Simulation summary

Within r2SCAN, MgPt6Li (P4/mmm, tetragonal) is found to have a cell volume per atom of 14.7 Å³/atom.
Within r2SCAN, HgTe (P3221, trigonal) is found to have a cell volume per atom of 32.7 Å³/atom. In experiments on HgTe (F-43m), the volume is 33.85 Å³/atom (diffraction).
Si2CGe (R3m, rhombohedral) (+1% equibiaxial strain in (0001)) was studied in PET-OMat-S (machine-learned potential), where its cell volume per atom equals 15.5 Å³/atom.
Within r2SCAN, hexagonal NiSb is found to have a cell volume per atom of 17.1 Å³/atom. Experimentally, it has a volume of 17.28 Å³/atom (diffraction).
Within r2SCAN, CuBiF4 (R-3m) is found to have a cell volume per atom of 14.0 Å³/atom.
Within MACE-MPA-0 (machine-learned potential), Nb2TaK3O9 (Cmmm, orthorhombic) (+0.8% equibiaxial strain in (001)) is found to have a cell volume per atom of 13.4 Å³/atom.
Within rev-vdW-DF2, PtS (P42/mmc) (+3% biaxial strain in the (100) plane) is found to have a cell volume per atom of 19.4 Å³/atom. In the lab, unstrained PtS (P42/mmc) shows a volume of 18.36 Å³/atom (diffraction).
Within PBE+U, V5Ca3Sr3O15 (P1, triclinic) is found to have a cell volume per atom of 13.4 Å³/atom.
Within PBE+U, OsFeO4 (C2/m, monoclinic) is found to have a cell volume per atom of 10.9 Å³/atom.
Within PET-OMat-S (machine-learned potential), Ba2LaSbO6 (C2/m) (at 3 GPa) is found to have a cell volume per atom of 16.2 Å³/atom.
Within r2SCAN, α-PbO2 (Pbcn) is found to have a cell volume per atom of 13.8 Å³/atom. In experiments on it, the volume is 13.49 Å³/atom (diffraction).
Within GFN1-xTB (tight binding), zinc-blende AlAs (F-43m) (+1.2% uniaxial strain along [001]) is found to have a cell volume per atom of 21.8 Å³/atom. Experimentally, unstrained AlAs (F-43m) has a volume of 22.67 Å³/atom (diffraction).
ordered Mg0.6Zn0.4O (I4/mmm, tetragonal) was studied in MACE-MPA-0+D3(BJ) (machine-learned potential), where its cell volume per atom equals 9.6 Å³/atom.
Within PET-OMat-S (machine-learned potential), AuNaF4 (I4/mcm, tetragonal) (+1% equibiaxial strain in (110)) is found to have a cell volume per atom of 15.0 Å³/atom. In experiments on unstrained AuNaF4 (I4/mcm), the volume is 13.90 Å³/atom (diffraction).
Within LDA, C11b MoSi2 is found to have a cell volume per atom of 13.1 Å³/atom. Experimentally, MoSi2 (I4/mmm) has a volume of 13.42 Å³/atom (diffraction).
ordered Cd0.25Hg0.5Zn0.25Te (Pmm2, orthorhombic) (-1.2% [001] uniaxial strain) was studied in MACE-MPA-0+D3(BJ) (machine-learned potential), where its cell volume per atom equals 33.4 Å³/atom.